Calculated properties

DFT (PBEsol) run on orthorhombic TaBiBa2O6 (Pmm2) finished: formation energy from the elements = -2.53 eV/atom
PBE+U run on hexagonal NbCo3Li2O8 (P6_3mc) finished: formation energy from the elements = -1.99 eV/atom
DFT (PBE) run on tetragonal In2KCP (P4mm) finished: formation energy from the elements = 0.44 eV/atom
DFT-LDA run on tetragonal VGeSi (P4mm) finished: formation energy from the elements = -0.34 eV/atom
r2SCAN meta-GGA run on rhombohedral GaYN2 (R-3m) finished: formation energy from the elements = -0.95 eV/atom
SevenNet-0 (machine-learned potential) run on tetragonal Al2ScLaO6 (P4/mmm) finished: formation energy from the elements = -3.11 eV/atom
DFT (PBE) run on hexagonal Al9Co2Ba (P6/mmm) finished: formation energy from the elements = -0.42 eV/atom
SevenNet-l3i5 (machine-learned potential) run on monoclinic Sn4AgAu2Ni (P2/m) finished: formation energy from the elements = -0.15 eV/atom
SevenNet-l3i5+D3(BJ) (machine-learned potential) run on rhombohedral ordered Mg0.75Zn0.25O (R-3m) finished: formation energy from the elements = -2.47 eV/atom
PBE+D3 run on orthorhombic ordered Sn2.5Ge0.5Pb2 (Imm2) (remark: doubtful: it includes the strain energy of another functional's geometry) finished: formation energy from the elements = 0.19 eV/atom
DFT (PBEsol) run on monoclinic NiPt3Si4 (Pm) finished: formation energy from the elements = -0.70 eV/atom
RPBE run on monoclinic WSnO5 (Pm) finished: formation energy from the elements = -1.68 eV/atom
r2SCAN meta-GGA run on trigonal ordered Mg0.25Cd0.5Hg0.25S (P3m1) finished: formation energy from the elements = -0.86 eV/atom
rVV10 run on rhombohedral CdB2ZrO6 (R-3) (remark: doubtful: it includes the strain energy of another functional's geometry) finished: formation energy from the elements = -2.66 eV/atom
DFT (PBEsol) run on YTiAl2O6 (R3) finished: formation energy from the elements = -3.11 eV/atom
DFT (PBEsol) run on Ni2CuIn (Amm2) finished: formation energy from the elements = -0.09 eV/atom
MACE-MPA-0 (machine-learned potential) run on Nb2O5 (Pmm2) finished: formation energy from the elements = -2.68 eV/atom; vs measured: Nb2O5 (α, P2/m): formation enthalpy -1902 kJ/mol (298 K)
DFT-LDA run on tetragonal Al3PAs2 (I-4m2) finished: formation energy from the elements = -0.54 eV/atom
DFT (PBEsol) run on trigonal ordered Mg0.125Hg0.875S0.75Se0.25 (P3m1) finished: formation energy from the elements = -0.33 eV/atom
PET-OMAD-S (machine-learned potential) run on CsRbZrBr3I3 (C2) finished: formation energy from the elements = -1.59 eV/atom
DFT (PBEsol) run on cubic TiCu2Ir (F-43m) finished: formation energy from the elements = -0.26 eV/atom
PBE+D3 run on orthorhombic CuLiAsCl (Pmmn) (remark: doubtful: it includes the strain energy of another functional's geometry) finished: formation energy from the elements = -0.73 eV/atom
PW91 run on trigonal PbTiCSn (P3m1) finished: formation energy from the elements = 0.49 eV/atom
r2SCAN meta-GGA run on Co2ZrTi2 (I4/mmm) (remark: doubtful: it includes the strain energy of another functional's geometry) finished: formation energy from the elements = 0.12 eV/atom
DFT (PBEsol) run on baddeleyite-type hafnium dioxide (remark: doubtful: it includes the strain energy of another functional's geometry) finished: formation energy from the elements = -3.66 eV/atom; vs measured: formation enthalpy -1145 kJ/mol (298 K, Barin thermochemical tables)
PET-OMat-S (machine-learned potential) run on monoclinic Fe3Mn (C2/m) finished: formation energy from the elements = 0.07 eV/atom
DFT-LDA run on hexagonal ordered Si0.5Ge0.5 (P6_3/mmc) finished: formation energy from the elements = 0.35 eV/atom
MACE-MPA-0 (machine-learned potential) run on monoclinic ZrGe3O8 (C2/m) finished: formation energy from the elements = -2.14 eV/atom
r2SCAN+SOC run on ZrPtS4 (C2/m) (remark: doubtful: it includes the strain energy of another functional's geometry) finished: formation energy from the elements = -1.05 eV/atom
DFT (PBEsol) run on cubic InCu (Pm-3m) finished: formation energy from the elements = 0.12 eV/atom
r2SCAN meta-GGA run on chalcopyrite zinc tin arsenide (I-42d) (remark: doubtful: it includes the strain energy of another functional's geometry) finished: formation energy from the elements = -0.27 eV/atom; vs measured: formation enthalpy -58.6 kJ/mol
DFT (PBE) run on TcO2 (Fm-3m) finished: formation energy from the elements = -1.10 eV/atom; vs measured: TcO2 (P21/c): formation enthalpy -103.4 kcal/mol (298 K)